Crystal & Space group & Case & Theory & Remark & Result & measured \\
\hline
orthorhombic BaSrPdO$_{3}$ & Imm2 & at 3 gigapascals & PBEsol & - & volume 16 Å³/atom & - \\
rhombohedral AgCu$_{7}$O$_{4}$ & R$\bar{3}$m & - & PBE & - & computed band gap 0.4 eV & - \\
monoclinic WMoS$_{2}$Se$_{2}$ & Pm & (001)-plane biaxial strain: +3%, cell clamped out of plane & rev-vdW-DF2 & - & computed band gap 0.4 eV & WMoS2Se2 (alloy, P63/mmc): optical gap 1.74 eV (nanostructure, UV-Vis absorbance) \\
hexagonal Ba$_{2}$Ag$_{2}$CTe & P$\bar{6}$m2 & - & PBEsol & - & lattice constant a 4.494 Å; lattice constant c 9.055 Å; density 6.604 g/cm³; mean distance to the nearest neighbour 2.788 Å & - \\
GaAlBN3 & P3m1 & at 7.5 GPa & HSE06 & - & computed band gap 4.1 eV & - \\
orthorhombic Ga$_{2}$AlN$_{3}$ & Immm & - & HSE06@PBE & - & computed band gap 2.5 eV & Ga2AlN3 (alloy, P63mc): band gap 4.09 eV (film, photoluminescence peak) \\
monoclinic HfTi$_{7}$Si$_{7}$Ge & Pm & (001)-plane biaxial strain: +4.5%, cell clamped out of plane & AM05 & - & density of states within about 0.4 eV of the Fermi level 0.490 states/eV per atom & - \\
orthorhombic LiTi$_{2}$MnF$_{10}$ & Fdd2 & - & PBE+U & - & magnetic moment 0.3 μB/atom & - \\
orthorhombic HgB$_{2}$CGe & Pmn2$_{1}$ & - & r2SCAN & - & density of states within about 0.2 eV of the Fermi level 0.217 states/eV per atom & - \\
monoclinic YSc$_{3}$AlN$_{5}$ & Cm & (010)-plane biaxial strain: +1%, cell clamped out of plane & PBEsol & - & energy relative to the unstrained cell 2.738 meV/atom; mean in-plane stress, positive in tension 4.335 GPa & - \\
rhombohedral Hg$_{7}$Se$_{2}$Te$_{5}$ & R3m & - & PET-OMat-S (machine-learned potential) & without LO-TO splitting & highest zone-center phonon 151 cm-1 & - \\
orthorhombic LiSbO$_{2}$ & Pmma & +1% (001) biaxial strain & LDA & doubtful: it relaxed to a cell whose proportions differ from the given one's by over 8% & energy relative to the unstrained cell 1.561 meV/atom; mean in-plane stress, positive in tension 1.976 GPa & - \\
monoclinic SnGeSi$_{2}$O$_{8}$ & C2 & - & LDA & - & computed smallest direct gap 3.335 eV & - \\
rhombohedral CrFe$_{3}$Si$_{4}$ & R3 & - & PET-OMat-S (machine-learned potential) & - & bulk modulus 193 GPa & - \\
orthorhombic In$_{2}$TeO$_{3}$ & Pma2 & - & rev-vdW-DF2 & - & volume 21 Å³/atom & - \\
monoclinic InGa$_{3}$Al$_{2}$N$_{6}$ & Cm & - & PBE+D3 & - & electron effective mass 0.18 m_e & - \\
SnGeSe2 & Pmn21 & -0.8% biaxial strain in the (010) plane & rev-vdW-DF2 & - & longest distance from Ge to its first shell of neighbours 2.631 Å; strain normal to the (010) plane 0.362 % & - \\
tetragonal Ba$_{2}$FeTaO$_{6}$ & P4/mmm & at 12 gigapascals & r2SCAN & - & magnetic moment 0.5 μB/atom & - \\
spinel CoFe2O4 & Fd-3m & - & SevenNet-l3i5 (machine-learned potential) & - & volume 11 Å³/atom & - \\
cubic KNbO$_{3}$ & - & +1% (001) biaxial strain & PBEsol & - & density 4.643 g/cm³; mean distance to the nearest neighbour 2.165 Å; shortest distance from K to its first shell of neighbours 2.828 Å; longest distance from K to its first shell of neighbours 2.847 Å; strain normal to the (001) plane -0.347 % & unstrained KNbO3 (cubic perovskite, Pm-3m): density 4.634 g/cm³ (calculated from crystal structure) \\
WSSe & - & freestanding sheet, in-plane strain: +2%, biaxial & PBEsol & - & energy relative to the unstrained cell 11.73 meV/atom; mean in-plane stress, positive in tension 3.114 N/m & - \\
Mg6Cu16Si7-type Mn$_{6}$Ni$_{16}$Ge$_{7}$ & - & - & PBE & - & largest spin moment on one atom 3.620 μB & - \\
cubic Be$_{2}$Ge & Fm$\bar{3}$m & - & PBEsol & - & density of states within about 0.2 eV of the Fermi level 0.085 states/eV per atom & - \\
hexagonal TaP & P$\bar{6}$m2 & +2.4% (0001) biaxial strain & PBEsol & without LO-TO splitting & highest zone-center phonon 362 cm-1 & unstrained TaP (non-centrosymmetric body-centred tetragonal (NbAs type), I41md): highest zone-centre phonon 410.9 cm⁻¹ (single crystal, 300 K, polarized micro-Raman) \\